Calculated properties

Mg8SeTe7 (Pmm2, #25), uniaxial strain ε = +1.5% along [010]; r²SCAN0; calculated energy gap: 3.97 eV
LaFCl2 (R3m), +0.5% uniaxial strain along [1-100]; B3LYP; calculated energy gap: 6.28 eV
CdHg3S4 (Amm2, #38); r²SCAN (remark: doubtful: the gap is so narrow that the bands may be crossed or inverted); calculated energy gap: 0.14 eV
C8H6CrSe4 (P-1, #2); evGW0@r²SCAN; calculated energy gap: 2.93 eV
CoFe3Nb2 (P6_3/mmc, #194); GGA-PBEsol; calculated energy gap: 0.00 eV
AgTaF6 (P42/mcm); HSE; calculated energy gap: 5.69 eV
Ga3CoTi4 (Pmm2, #25); BEEF-vdW; calculated energy gap: 0.00 eV
Hf2CN (C2/m, #12); N12; calculated energy gap: 0.00 eV
Cd6Zn4SeSTe8 (P1, #1); GGA-PBEsol; calculated energy gap: 0.71 eV
ZnHgSSe (R3m, #160); HSE06@PBE; calculated energy gap: 1.21 eV
FeSi-type RuGe, uniaxial strain ε = +0.75% along [001]; GGA-PBEsol (remark: doubtful: the gap is so narrow that the bands may be crossed or inverted); calculated energy gap: 0.10 eV [lab value: unstrained RuGe (B20 cubic, P213): band gap = 0.15 eV (ceramic, electrical resistivity)]
Ba2Bi2O7 (C2/m), -1.2% biaxial strain in the (010) plane; GW (G0W0@r²SCAN); calculated energy gap: 2.99 eV